compound & space group & case & theory & remark & result & observed \\
\hline
powellite (CaMoO$_4$) & - & - & GGA-PBEsol & - & cell volume per atom 13 Å3/atom & volume = 12.98 Å³/atom (diffraction) \\
CuAu-type In$_{0.5}$Ga$_{0.5}$P & - & (001)-plane biaxial strain: -1.5% & GGA-PBEsol & - & bulk modulus B 81 GPa & - \\
zinc-blende ZnS & F-43m & +2% biaxial strain in the (001) plane, other dimensions held & GGA-PBEsol & - & E$_{strain}$ 6.176 meV atom⁻¹ & - \\
Cu$_2$IrNb & P4/mmm, tetragonal & - & DFT-LDA & - & DOS within ~0.2 eV of E$_F$ 0.924 states/eV per atom; avg. Fermi velocity v$_F$ 3.499 10⁵ m/s & - \\
alpha-Ti & - & - & GGA-PBEsol & - & DOS within ~0.4 eV of E$_F$ 1.206 states/eV per atom; Drude ħω_p (rms average over x, y and z) 3.946 eV; free-carrier plasma energy in the ab plane 3.916 eV; free-carrier plasma energy in the c direction 4.005 eV; (ρλ)_avg over directions 11.33 10⁻¹⁶ Ω m²; ρλ figure of merit for basal-plane transport 12.30 10⁻¹⁶ Ω m² & plasma energy = 2.52 eV (Drude fit by eye to infrared optical constants) \\
In2GaAlSb4 & P-42m & - & GGA-PBEsol & - & unit-cell edge length a 6.321 Å; c-axis lattice parameter 6.341 Å; ρ$_{calc}$ 5.332 g/cm3; average distance from each atom to its closest neighbor 2.708 Å & - \\
AgRh & P4/mmm & - & GGA-PBEsol & - & cell volume per atom 15 Å3/atom & - \\
CsCl-type AuZn & - & under 10 GPa pressure & CHGNet 0.3.0 (machine-learned potential) & without LO-TO splitting & ω$_{max}$(Γ) 126 1/cm & - \\
HfNi$_2$Sn & Fm$\bar{3}$m, cubic & in the TiNi$_2$Sn lattice & GGA-PBEsol & - & bulk modulus B 241 GPa & - \\
wurtzite OZn & - & - & PBE+D3(BJ) & - & orientationally averaged effective hole mass (harmonic average) 0.436 m₀ & hole mass = 0.59 m_e (wurtzite, single value) \\
rock-salt TaC & Fm-3m & - & PET-OMAD-S (machine-learned potential) & without LO-TO splitting & ω$_{max}$(Γ) 563 1/cm & - \\
MgS$_3$Si & R$\bar{3}$, rhombohedral & - & DFT-LDA & - & orientationally averaged effective hole mass (harmonic average) 0.652 m₀ & - \\
BaF$_6$Ti & R$\bar{3}$m, rhombohedral & in the BaGeF$_6$ lattice & PET-OMAD-S (machine-learned potential) & - & c$_{44}$ 18.31 GPa; Poisson's ratio (Hill) 0.309; polycrystalline longitudinal sound velocity 4.705 km s⁻¹; polycrystalline transverse sound velocity 2.474 km s⁻¹; elastic-constant Debye temperature T$_D$ 343.4 K & - \\
Heusler AlHfPd$_2$ & - & - & PET-OMAD-S (machine-learned potential) & without LO-TO splitting & ω$_{max}$(Γ) 239 1/cm & - \\
NaN3 & R-3m & - & r2SCAN meta-GGA & - & orientationally averaged effective hole mass (harmonic average) 2.119 m₀ & - \\
In & I4/mmm & at 1 GPa & GGA-PBE & - & cell volume per atom 27 Å3/atom & In (I4/mmm) at ambient pressure: volume = 25.49 Å³/atom (diffraction) \\